Simulation summary

| compound | space group | system | measured | theory | remark | result |
|---|---|---|---|---|---|---|
| TaNbWSi6 | Fmm2 | (100) surface, 4.6 Å film | - | GGA-PBEsol | - | DOS within ~0.2 eV of E_F 0.637 states/eV per atom |
| PuPt5 | F-43m | Au substituting for Pt (6-fold site), 1 in 20 | - | DFT-LDA | not the ground state; doubtful | total magnetic moment per cell 15.73 Bohr magnetons |
| AlB2-type tantalum diboride | - | point defect Y_Ta, doped with 12.5% yttrium | - | PBEsol+SOC | - | DOS within ~0.4 eV of E_F 0.304 states/eV per atom |
| PbZnSeTe | - | point defect Tl_Pb in a sheet, 1 in every 9 substituted | - | HSE06 hybrid DFT | - | theoretical widest gap in the density of states around E_F 1.235 eV; maximum local spin moment 0.130 Bohr magnetons |
| alpha-trizinc divanadate | - | point defect Nb_V, 1 in every 4 substituted | undoped Zn3V2O8 (Cmce): band gap = 2.96 eV (powder, UV-vis absorption edge with integrating sphere) | r2SCAN meta-GGA | - | theoretical widest gap in the density of states around E_F 3.207 eV; theoretical E_LUMO − E_HOMO 3.207 eV |
| Hf2InAl | P4/mmm | - | - | r2SCAN meta-GGA | - | bulk modulus K 112 GPa |
| ordered Sn0.25Si0.75 | #115 | point defect V_Si⁰ (next to 2 Si and 2 Sn), simulation box of 32 atoms | - | DFT-LDA | - | theoretical E_LUMO − E_HOMO 0.043 eV |
| In4GaP2Sb3 | P1 | Al substituting for In (site 1 of 4), 1 in 16 | - | PET-OMat-S (machine-learned potential) | - | substitution energy -0.36 eV |
| (100) USbTe surface | #129 | 6.4 Å slab | - | GGA-PBEsol | - | work function Φ 3.96 eV |
| calcium chromium niobium oxide Ca2CrNbO6 | #14 | (010)-oriented surface, 11.0 Å slab | - | r²SCAN+rVV10 | not the ground state; doubtful: it includes the strain energy of another functional's geometry | surface energy σ 1.74 J/m^2 |
| CdSe (cadmium(II) selenide) | #160 | point defect V_Cd⁰ (site 3 of 3), simulation box of 24 atoms | - | r2SCAN meta-GGA | doubtful: the moment doesn't fit the electron count, so bands are partly filled on this k-mesh | total magnetic moment per cell 1.615 Bohr magnetons; maximum local spin moment 0.282 Bohr magnetons |
| CoNiCuAl2 | P3m1 | Pt substituting for Cu, 1 in 6 | - | BLYP | - | DOS within ~0.4 eV of E_F 0.603 states/eV per atom |
| ordered WHf0.5Ti0.5SiGe3 | #5 | - | - | mBEEF | doubtful: it includes the strain energy of another functional's geometry | E_f -0.15 eV/atom |
| ordered Ga0.625Al0.375P0.625As0.375 | #1 | point defect V_Ga⁰ (site 1 of 5), 32-atom host supercell, chemical potentials taken from the elemental phases | - | DFT-LDA | doubtful: it includes the strain energy of another functional's geometry | energy of formation 3.12 eV |
| ordered Rb0.5Li0.5HBrCl | #5 | - | - | r2SCAN meta-GGA | - | average volume per atom 25.3 Å3/atom |
| SrRhIrGe2 | I-4m2 | neutral Ge-on-Rh antisite, 25-atom cell, from the pure elements | - | GGA-PBEsol | - | energy of formation 2.42 eV |
| hafnium zirconium niobium sulfide Hf2Zr2NbS10 | #156 | point defect V_S⁰ (site 1 of 10), simulation box of 45 atoms | - | rVV10 | - | DOS within ~0.4 eV of E_F 0.376 states/eV per atom |
| Y3RhAl3Sn2 intermetallic | #157 | - | - | r2SCAN meta-GGA | - | cell parameter a 7.220 Å; c-axis length 4.341 Å |
| potassium sodium vanadium oxide KNa2VO4 | #121 | point defect Ba_Na, 1 in every 8 substituted | - | r2SCAN meta-GGA | - | substitution energy 0.00 eV |
| B5P3AsSb | #160 | point defect Si_P (site 3 of 3), 1 in every 12 substituted | - | SCAN+rVV10 | doubtful: it includes the strain energy of another functional's geometry | substitution energy 1.16 eV |
| Co2Pt2Ni7 | C2/m | (110) surface, 9.7 Å film | - | r2SCAN meta-GGA | - | magnetic moment 0.94 μB/atom |
| ZnTe (zinc telluride) | #216 | point defect Cr_Zn, 1 in every 16 substituted | - | SOGGA | - | total magnetic moment per cell 4.002 Bohr magnetons; maximum local spin moment 3.618 Bohr magnetons |
| Pt3In | C2/m | Pb substituting for In, 1 in 8 | - | GGA-PBEsol | - | substitution energy 1.41 eV |
| ordered InCl0.6I0.4 | #12 | - | - | HSE06 hybrid DFT | - | E_f -0.71 eV/atom |
| calcium rhodium phosphide Ca2Rh3P | #166 | - | - | r2SCAN meta-GGA | - | DOS within ~0.4 eV of E_F 0.460 states/eV per atom |
| vanadium nickel germanide VNiGe | #11 | - | - | PET-OMat-S (machine-learned potential) | - | minimum optical phonon frequency ω_min at the Γ point (imaginary modes negative) 88.25 cm⁻¹ |
| YSc2Al intermetallic | #99 | (110)-oriented surface, 4.7 Å slab | - | HSE06 hybrid DFT | - | work function Φ 3.02 eV |
| InGeTe3 | #162 | - | - | DFT-LDA | - | bulk modulus K 29 GPa |
| sodium magnesium iridium hydride NaMgIrH6 | #216 | point defect Mn_Ir, 1 in every 4 substituted | - | HSE06 hybrid DFT | - | substitution energy 3.69 eV |
| BaZnGa2Al intermetallic | #119 | point defect O_i⁰, 25-atom host supercell, chemical potentials taken from the elemental phases | - | HSE06 hybrid DFT | doubtful: it includes the strain energy of another functional's geometry | energy of formation -2.85 eV |
| La2ZrPd9 intermetallic | #123 | point defect V_Pd⁰ (site 4 of 4), 24-atom host supercell, chemical potentials taken from the elemental phases | - | OFR2 | doubtful: it includes the strain energy of another functional's geometry | energy of formation 1.87 eV |
| Fr2TeCl6 | Fm-3m | - | - | LC-ωPBE | - | average volume per atom 34.5 Å3/atom |